Zn3In2Te6 in C2 by DFT-r2SCAN -> high-frequency dielectric constant ε∞ (r2SCAN) 8.42
Y2AuTe in Cmcm, (010) surface by r2SCAN+rVV10 -> work function φ 3.5 eV
LaRhSn in P-62m by DFT-r2SCAN -> heat of formation -0.9 eV/atom
Ag2ZnSiSe2S2 in C2 by DFT-HSE06 -> calculated smallest direct band-gap energy Eg,dir 1.99 eV
Sc3IrAg2 in Cmmm by DFT-r2SCAN -> calculated bandgap 0.0 eV
Na2HgPb in Cmcm by r2SCAN+rVV10 -> heat of formation -0.2 eV/atom
4H-silicon carbide by evGW0 from r2SCAN -> minimum direct band gap (evGW0) 4.80 eV [lab value: SiC (3C, F-43m): smallest direct gap = 5.8 eV (X5v-X1c critical point transition, assigned with band calculation, reflectivity)]
magnesium tetraboride (MgB4) in Pnma by r2SCAN+rVV10 -> mass per unit volume 2.54 g/cm^3, energy relative to the most stable decomposition products -1 meV atom⁻¹, cohesive energy (E_coh) 5.56 eV/atom [lab value: density = 2.495 g/cm³ (pycnometry)]
orthorhombic ruthenium diboride by DFT-r2SCAN -> volume 9 Å³ per atom [lab value: volume = 8.97 Å³/atom (diffraction)]
CaErTe2 in R-3m by r2SCAN+rVV10 (remark: 4f moments left out) -> magnetic moment per atom 0.0 μ_B/atom
perovskite scandium chromite by Boltzmann equation in r2SCAN+U -> coherence fraction κC/κL at 300 K (r2SCAN+U, BTE) 11.15 %, mean relative phonon linewidth at 300 K (BTE, r2SCAN+U) 2.21 %
FePt2 in I4/mmm by DFT-r2SCAN -> hyperbolic window width ΔE 0.00 eV, C* value in CIELAB colour space 5, CIELAB lightness 86, CIELAB a* 1, CIE b* 5, minimum plasma energy over polarizations 5.52 eV
Zn2Sn2Sb3P in C2, temperature: 600, bands: hse06, doping: 19 by Boltzmann transport at a constant relaxation time (r2SCAN's bands fitted to HSE06's, with spin-orbit coupling) -> CRTA Seebeck coefficient α at 600 K for 10¹⁹ cm⁻³ electron doping -238 μV K⁻¹, electron conductivity effective mass at 600 K and a carrier concentration of 10¹⁹ cm⁻³ 0.16 m0, n-type complexity factor Nv*K* at 600 K and n = 10¹⁹ cm⁻³ 2.6, doping-optimized n-type power factor at 600 K for a 10 fs scattering time 20.3 μW/(cm K²), maximum n-type power factor along the best axis at 600 K (τ = 10 fs) 23.2 μW/(cm K²), thermoelectric power factor (PF) anisotropy ratio, best/worst axis, with electron doping optimized for the best axis (T = 600 K) 1.5
CaLa2Bi2 in I4/mmm by DFT-r2SCAN -> median-to-maximum ratio of the plasma frequencies along the three principal axes 1, flat-surface absorptance averaged over the solar spectrum 62 %, visible light transmittance of a film 10 nm thick 36 %, −ε1/ε2 at 633 nm 0.00, spectral reflectance at 633 nm 33 %, difference in reflectivity between polarization directions at a wavelength of 633 nm 0 points
Ca2TeSe in R3m, temperature: 300, grain: 20 by Boltzmann equation in PBEsol -> PBEsol-BTE ⟨κ_lat⟩ at 300 K 1.70 W/(m·K), phonon thermal conductivity κph in the direction where it is lowest, from the Boltzmann equation with the PBEsol functional at 300 K 1.15 W/(m·K), ratio of highest to lowest directional lattice thermal conductivity at 300 K from the Boltzmann transport equation with PBEsol 1.71, mean relative phonon linewidth at 300 K (BTE, PBEsol) 2.75 %, fraction of lattice thermal conductivity due to wave-like tunneling at 300 K from the Boltzmann transport equation with PBEsol 3.78 %, average lattice thermal conductivity for a grain size of 20 nm at 300 K (BTE, PBEsol) 1.11 W/(m·K)
CdI2-type zirconium ditelluride by r2SCAN+D4, with independent particles -> k_film(193 nm) 1.71, thin-film refractive index (n) at λ = 193 nm 1.67
Ta3Mo in Fm-3m by DFT-r2SCAN -> mass per unit volume 15.33 g/cm^3, energy relative to the most stable decomposition products 58 meV atom⁻¹, cohesive energy (E_coh) 7.44 eV/atom, DOS at EF 1.01 per eV per atom
Ag2HgSiSe4 in I-42m by DFT-r2SCAN -> high-frequency dielectric constant ε∞ (r2SCAN) 9.20
Ho3GaO6 in Cmc21 by r2SCANh -> static k value 13
KIr2Sb2 in I4/mmm by Ziman's formula (on r2SCAN's electron-phonon coupling, with PBEsol's spin-orbit correction) -> relative increase in electron-phonon resistivity with temperature at 300 K in r²SCAN (spin-orbit correction included, if any) 0.344 % per K
Al2SeS2 in I41md by r2SCAN+rVV10, for one domain at 0 K -> abs(d33) 2.7 pC/N
Cs3Nd(PO4)2 in P-3m1 by DFT-r2SCAN (remark: 4f moments left out) -> magnetic moment per atom 0.0 μ_B/atom
Ga3AlP4 in I-42m by DFT-r2SCAN -> bulk elastic modulus 88 GPa
Y4C7 in P21/c by DFT-HSE06 -> calculated smallest direct band-gap energy Eg,dir 1.23 eV